According to G0W0 from HSE06, CrO [C2] (start: HSE06) has a QP energy gap Eg from HSE06-based G0W0 of 3.31 eV, a G0W0/HSE06 lowest spin-allowed direct bandgap of 3.78 eV, a CBM spin splitting ΔE_CBM (G₀W₀/HSE06) of 0.00 eV and a valence band edge spin splitting (HSE06+G0W0) of 0.00 eV. At the r²SCAN+U level, KFeIO₆ [P312, No. 149] (remark: the magnetic order is undecided) shows a net spin moment of 0.4 Bohr magnetons per atom. At the r²SCAN+rVV10 level, Cu₂ZnCl₄ [I-4, No. 82] shows a net spin moment of 0.0 Bohr magnetons per atom. According to r²SCAN+rVV10, GeTeSe [I2₁2₁2₁, No. 24] has a heat of formation of -0.2 eV per atom. According to r2SCAN, ThSCl [Pmmn, No. 59] has an atomic volume of 30 Å^3/atom. When Cs3ScCl6 (Fm-3m) is measured, the volume is 34.44 Å³/atom (293 K, diffraction). According to r²SCAN+rVV10, Cs₃ScCl₆ [Fm-3m, No. 225] has an atomic volume of 36 Å^3/atom. At the r²SCAN+rVV10 level, NSF [P1, No. 1] shows a net spin moment of 0.0 Bohr magnetons per atom. At the r²SCAN+U+rVV10 level, CuTiBr4 [P21] (remark: the magnetic order is undecided) shows a net spin moment of 0.2 Bohr magnetons per atom.